Simulation summary

SiGe (R-3m), (11-20) surface, 5.9 Å film, hydrogen-capped
functional: DFT (PBE)
IP: 4.76 eV

Cu2Sb-type Fe2As
functional: DFT (PBE)
net magnetic moment μ: 1.12 Bohr magnetons per atom

Si3N4, (0001)-cut slab, with a thickness of about 7 Å
functional: r2SCAN meta-GGA
calculated smallest valence-to-conduction band gap at the same k-point: 2.358 eV

NiTeSe(11-20) (P3m1, no. 156), 7.4 Å slab
functional: DFT (PBEsol)
average DOS within approximately ±0.2 eV of the Fermi level: 0.639 states/eV per atom

Zr3PtS4Te4 (Pm), Br substituting for S (site 1 of 4), 1 in 8
functional: DFT-LDA
average DOS within approximately ±0.4 eV of the Fermi level: 0.265 states/eV per atom

Ga3In3As2PSb3 (Pm, no. 6)
functional: SevenNet-0 (machine-learned potential)
E_f: -0.18 eV atom⁻¹

monoclinic GaTe (C2/m), sheet, 2 layers
functional: HSE06@PBE
IP: 5.20 eV
observed: GaTe (C2/m): ionisation energy 4.95 eV

β-PbO (Pbcm, no. 57), point defect In_Pb, 1-in-16 replacement
functional: PET-OMat-S (machine-learned potential)
remark: doubtful: it includes the strain energy of another functional's geometry
energy of substitution: 0.55 eV

SnGeSSe (R3m, no. 160), point defect Se_i[0], 28-atom host supercell, chemical potentials taken from the elemental phases
functional: DFT (PBE)
remark: doubtful: it includes the strain energy of another functional's geometry
defect formation energy: 1.81 eV

SnGe2Si2 (R3m)
functional: GFN1-xTB (tight binding)
C44: 25.30 GPa
ν_H: 0.310
empirical Vickers hardness estimate: 4.302 GPa

PbI2 (P63mc, no. 186), free-standing 2D crystal, 3-layer
functional: RPBE+D3
calculated band gap: 2.48 eV
observed: bulk PbI2 (4-layer polytype, P63mc): band gap 2.54 eV (1.5 K)

AlGaP2 (R3m, no. 160), point defect V_P[0] (next to 3 Ga and 1 P), supercell of 28 atoms
functional: DFT (PBE)
remark: doubtful
total magnetic moment per cell: 0.479 Bohr magnetons
maximum atom-resolved spin moment: 0.022 Bohr magnetons

BiIn(001) (P4/nmm, no. 129), 4.9 Å slab
functional: DFT (PBEsol)
surface energy γ: 0.30 J/m^2

Ga2PdLi (Fm-3m, no. 225), point defect Cu_Pd, 1-in-8 replacement
functional: r2SCAN meta-GGA
remark: doubtful: the k-mesh, or the interpolation on it, may be too coarse
average DOS within approximately ±0.4 eV of the Fermi level: 0.224 states/eV per atom

PdPtSe2S2, free-standing 2D crystal
functional: r2SCAN meta-GGA
remark: doubtful
IP: 5.85 eV

Cu2PdO4 (C2/c, no. 15), point defect V_O[0] (site 1 of 2), 28-atom host supercell, chemical potentials taken from the elemental phases
functional: DFT (PBE)
remark: doubtful: it includes the strain energy of another functional's geometry
defect formation energy: 1.32 eV

Zn5S4Te (I-4m2, no. 119)
functional: DFT (PBEsol)
remark: doubtful
mean clamped-ion dielectric constant: 6.827
n_∞ (orientational average): 2.613

MoFeSi2, (001)-cut slab, ~9 Å thick, indexed on the ordered crystal's axes
functional: DFT (PBE)
work function: 3.84 eV

ZnAgLi6 (R-3m, no. 166)
functional: PET-OMat-S (machine-learned potential)
volume per atom: 16.6 Å^3/atom

CoFe (Cmmm)
functional: DFT (PBEsol)
net magnetic moment μ: 2.19 Bohr magnetons per atom
observed: CoFe (CsCl type (B2), Pm-3m): saturation moment per atom 2.35 μB (atomically ordered)

Sn3GeO8 (Cmmm, no. 65), point defect V_O[0] (site 2 of 3), supercell of 24 atoms
functional: DFT (PBEsol)
avg. 1NN radial relaxation around the defect (+ outward, − inward): -0.154 angstrom
largest displacement magnitude among host-lattice atoms: 0.610 angstrom

Mo2W2Ge3Si5 (Pm, no. 6), point defect Si_W[0] (next to 4 Ge and 6 Si), 24-atom host supercell, chemical potentials taken from the elemental phases
functional: DFT (PBE)
remark: doubtful: it includes the strain energy of another functional's geometry
defect formation energy: 4.29 eV

InBiTe3 (C2/m, no. 12), free-standing 2D crystal, 2-layer
functional: PBE0
remark: doubtful: the cells may differ in a second way, such as a distortion that only some of them made, so their differences needn't come from the stated change
IP: 5.87 eV

wurtzite GaP(11-20), 5.8 Å slab
functional: PBEsol+D3(BJ)
calculated smallest valence-to-conduction band gap at the same k-point: 1.460 eV
observed: GaP (wurtzite, P63mc): band gap 2.13 eV (nanostructure, 4 K)